Calculated properties

Formula & Symmetry & Case & Theory & Result & lab value \\
\hline
TiNbSi & P4/nmm & - & PET-OMat-S (machine-learned potential) & lowest zone-center optical phonon frequency (negative if imaginary) 137.6 cm⁻¹ & - \\
YZr2Rh3 & P4/mmm & - & PET-OMat-S (machine-learned potential) & lowest zone-center optical phonon frequency (negative if imaginary) 55.54 cm⁻¹ & - \\
Fr2AuCl5 & P4/mmm & fixed Fr2CuCl5 cell & HSE06 hybrid DFT & lowest zone-center optical phonon frequency (negative if imaginary) -233.2 cm⁻¹ & - \\
Ca2IrH5 & I4mm & - & N12-SX & lowest zone-center optical phonon frequency (negative if imaginary) 159.9 cm⁻¹ & - \\
CdHg2In3Sb3Se3 & Cm & on the lattice of CdHg2In3Sb3S3 & r2SCAN meta-GGA & lowest zone-center optical phonon frequency (negative if imaginary) 17.86 cm⁻¹ & - \\
In4AlN4As & Imm2 & - & DFT (PBEsol) & lowest zone-center optical phonon frequency (negative if imaginary) 54.59 cm⁻¹ & - \\
Zr4PdAu & I422 & fixed Zr4PdCu cell & r2SCAN meta-GGA & lowest zone-center optical phonon frequency (negative if imaginary) 101.7 cm⁻¹ & - \\
HfTi2Si6 & C222 & - & DFT (PBEsol) & lowest zone-center optical phonon frequency (negative if imaginary) 122.6 cm⁻¹; electron-phonon coupling parameter 0.350; 300 K electron mean free path 8.773 nm & - \\
C40 CrSi2 & P6222 & pressure: 15 GPa & DFT (PBEsol) & lowest zone-center optical phonon frequency (negative if imaginary) 212.5 cm⁻¹; lattice thermal conductivity (κxx + κyy + κzz)/3 at 300 K 36.70 W/m·K; lattice contribution to the thermal conductivity normal to the c axis at 300 K 34.20 W/m·K; lattice thermal conductivity κL along c at 300 K 41.70 W/m·K; isotropic average of the lattice thermal conductivity tensor at 300 K in the absence of isotopic disorder 39.19 W/m·K & CrSi2 (P6222) at ambient pressure: thermal conductivity = 10.9 W/(m K) (300 K), thermal conductivity = 10.5 W/(m K) (single crystal, in the basal plane, 300 K, less the electrons' part), thermal conductivity = 14.5 W/(m K) (single crystal, along c, 300 K, less the electrons' part) \\
ZnSiAsP & I212121 & - & DFT (PBEsol) & lowest zone-center optical phonon frequency (negative if imaginary) 83.89 cm⁻¹ & - \\
BSi2As & I-42d & +0.75% (001) biaxial strain & PET-MAD-S 1.6+D3(BJ) (machine-learned potential) & lowest zone-center optical phonon frequency (negative if imaginary) 155.6 cm⁻¹ & - \\
Al3BP3As & Pmm2 & - & r2SCAN meta-GGA & lowest zone-center optical phonon frequency (negative if imaginary) 101.1 cm⁻¹ & - \\